DFT results

r2SCAN run on double perovskite Sr2AlTaO6 [Fm-3m], at 2.5 GPa finished: V/N = 11.7 Å^3/atom
PET-OMAD-S (machine-learned potential) run on W3Mo5 [#115] finished: enthalpy of formation = 0.00 eV/atom
r²SCAN+D3(BJ) run on orthorhombic Sb2Se3, -2% uniaxial strain parallel to [001] (remark: without LO-TO splitting) finished: ω_max(Γ) = 230 1/cm [experiment: unstrained Sb2Se3 (orthorhombic Pbnm, Pnma): highest zone-centre phonon = 213.3 cm⁻¹ (single crystal, Raman spectroscopy)]
B3LYP run on HgZn3S3Se [R3m] finished: calculated electronic band gap = 1.87 eV
PBEsol run on V3Al [#123], under biaxial strain of -0.8% in the (100) plane finished: density of states N(E) averaged over approximately EF ± 0.2 eV = 0.736 states/eV per atom, mean Fermi speed = 2.792 10⁵ m/s, elastic strain energy = 1.476 meV/atom, mean in-plane stress (negative in compression) = -2.204 GPa
HSE06 run on CoAlGe [#129], under biaxial strain of +2% in the (110) plane finished: lowest optical-branch frequency at the BZ center (negative for an imaginary mode) = 138.0 1/cm
N12 run on MgGa2SnN4 [#121] finished: directionally averaged hole effective mass (harmonic mean) = 0.401 m0
LDA run on TiSiC2 [#156] finished: bulk modulus = 187 GPa
PBEsol run on Ca2LaTaO6 [#148], lattice parameters set to Sr2LaTaO6 values finished: calculated smallest direct gap = 3.796 eV
PBEsol run on La2RhPd [#38] finished: enthalpy of formation = -0.73 eV/atom
r²SCAN+D3(BJ)-ATM run on RaSr2Se3 [P-3m1], +2% biaxial strain in the (11-20) plane finished: V/N = 34.2 Å^3/atom
r2SCAN run on Sr2Cr3As2O2 [#119], (001) plane strained biaxially by -3%, remaining dimensions unchanged finished: avg. NN distance rNN = 2.338 Å, min. O–1NN distance = 1.965 Å, maximum first-shell bond length around oxygen = 1.965 Å